[MACE-MPA-0 (machine-learned potential)] Mn2CoZn (space group F-43m) (remark: not the ground state): average volume per atom = 12.1 Å^3/atom
[HSE12s+SOC] tetragonal IrTi, [001] axis strained uniaxially by -0.8%: average volume per atom = 14.6 Å^3/atom; vs observed: unstrained IrTi (P4/mmm): volume 15.21 Å³/atom (diffraction)
[PBEsol] Sn2Ge3O8 (space group C2/m): average volume per atom = 14.6 Å^3/atom
[MACE-MPA-0 (machine-learned potential)] ordered CuGa0.5Al0.5S2 (space group P1, #1): average volume per atom = 19.1 Å^3/atom
[PBEsol] CeScSi (space group I4/mmm): average volume per atom = 22.6 Å^3/atom; vs observed: volume 24.26 Å³/atom (diffraction)
[r2SCAN+D3(BJ)] oxammite (C2H10N2O5): average volume per atom = 7.9 Å^3/atom; vs observed: volume 8.27 Å³/atom (diffraction)
[PBEsol] NiMn3S6 (space group R-3, #148): average volume per atom = 15.0 Å^3/atom
[LDA+SOC] Co6Hf3B3Si2Ge (space group Fmm2, #42), -0.75% equibiaxial strain in (001): average volume per atom = 11.2 Å^3/atom
[MACE-MPA-0 (machine-learned potential)] Al11Cr4 (space group P-1, #2): average volume per atom = 14.7 Å^3/atom
[PBEsol] Nb2Sn2O7 (space group C2/m, #12): average volume per atom = 13.9 Å^3/atom
[PET-MAD-S 1.6 (machine-learned potential)] Sn2Ge2SeTe3 (space group Cm): average volume per atom = 29.8 Å^3/atom
[SevenNet-0 (machine-learned potential)] CuCo7 (space group Fm-3m, #225): average volume per atom = 11.1 Å^3/atom